Calculated properties

Q: What does DFT-PBEsol give for tetragonal AgCu₂GaO₄ (I4̄2m)?
A: The N(E) within ~0.2 eV of E_F is 0.401 states/eV per atom, the spin polarisation near the Fermi level is -3.83 %, the Voigt–Reuss–Hill shear modulus is 26.47 GPa, the VRH Young's modulus is 74.05 GPa, the C11 is 223.3 GPa and the C12 is 169.5 GPa.

Task: estimate the r2SCAN+SOC result for tetragonal La₂ScInN (P4/mmm).
Answer: volume 24.2 A^3/atom

Q: What does DFT-HSE06 give for tetragonal V₂Ag₃Zn (P4/mmm) (on the lattice of V2Pt3Zn)?
A: The N(E) within ~0.2 eV of E_F is 0.606 states/eV per atom.

Q: What does DFT-r2SCAN give for cubic WFeCoSi (F4̄3m)?
A: The density ρ is 11.25 g/cc, the mean NN distance is 2.502 Å, the a-axis length is 5.778 Å and the average W-site bond length (8 nearest neighbors) is 2.502 Å.

Q: What does DFT-r2SCAN give for tetragonal Ga₂Se₂Te (I4₁md) (-1.5% biaxial strain in the (110) plane) (remark: without LO-TO splitting)?
A: The ω_max(Γ) is 287 cm^-1.

Q: What does DFT-r2SCAN give for Y2GeS (R-3m)?
A: The formation energy is -1.72 eV per atom.

Task: estimate the AFQMC result for tetragonal AlHCl (I4/mmm).
Answer: cohesion energy 2.749 eV per atom

Q: What does PBEsol+DMFT give for NiSnP (F-43m)?
A: The theoretical band-gap energy is 0.00 eV.

Task: estimate the DFT-r2SCAN result for Lu3AlC2F4 (Cm).
Answer: theoretical band-gap energy 1.60 eV

Task: estimate the DFT-HSE06 result for RbKZnSn (P21/m) (+1.2% biaxial strain in the (001) plane).
Answer: a-axis length 6.880 Å, b 6.575 Å, unit-cell parameter c 7.149 Å, density ρ 3.315 g/cc, mean NN distance 3.194 Å and minimum distance from Rb to its nearest neighbors 3.810 Å

Task: estimate the PET-MAD-S 1.6 (machine-learned potential) result for tetragonal Ag₅BrI₄ (I4/mmm).
Answer: volume 28.3 A^3/atom

Q: What does PBEsol+U give for K2SnZn2Te4 (C2/m)?
A: The theoretical band-gap energy is 0.44 eV.

Q: What does DFT-r2SCAN give for trigonal Bi₃Sb₂Se (P3̄m1)?
A: The volume is 30.9 A^3/atom.

Task: estimate the DFT-r2SCAN result for Mg2CdHgS2Se2 (Pmm2) (+1.5% biaxial strain in the (010) plane).
Answer: strain energy 3.062 meV/atom and average of the two in-plane principal stresses (tension taken as positive) 1.268 GPa

Q: What does DFT-PBEsol give for cubic NaIr₂ (Fd3̄m)?
A: The bulk elastic modulus is 173 GPa.

Q: What does DFT-HSE06 give for tetragonal LaP₂O₄I (P4/mmm)?
A: The minimum optical phonon frequency ω_min at the Γ point (imaginary modes negative) is -538.8 cm^-1.

Experiment gives unstrained TaTe4 (P4/mcc) a band gap of 0 eV (metallic, no gap).
Task: estimate the DFT-r2SCAN result for tetragonal tantalum tetratelluride (TaTe₄) (P4/mcc) (+1.12% shear strain between [110] and [001]).
Answer: theoretical band-gap energy 0.00 eV

Q: What does PET-OMAD-S+D3(BJ) (machine-learned potential) give for tetragonal Ag₄TiTe₄ (I4̄2m)?
A: The minimum optical phonon frequency ω_min at the Γ point (imaginary modes negative) is 19.43 cm^-1.

Q: What does DFT-r2SCAN give for tetragonal LaScCu₂O₂Te₂ (P4mm)?
A: The volume is 18.7 A^3/atom.

Task: estimate the HSE12s result for Ga5N2As2Sb (R3m) (+1% biaxial strain in the (0001) plane).
Answer: volume 19.2 A^3/atom

Q: What does DFT-r2SCAN give for cubic TaMo (Fd3̄m)?
A: The C44 is 42.80 GPa, the Poisson's ratio from the Hill-averaged bulk and shear moduli is 0.385, the longitudinal acoustic velocity (polycrystalline average) is 4.799 km/s, the polycrystalline shear wave velocity is 2.076 km/s and the Debye temperature from elastic constants is 273.0 K.

Task: estimate the DFT-HSE06 result for Li2BaCaP2 (P-3m1).
Answer: volume 21.9 A^3/atom

Task: estimate the mBEEF result for cubic CaLaIr₂ (Fm3̄m).
Answer: formation energy -0.25 eV per atom

Q: What does DFT-HSE06 give for InFeVBr6 (P312) (remark: not the ground state; doubtful)?
A: The theoretical band-gap energy is 0.49 eV.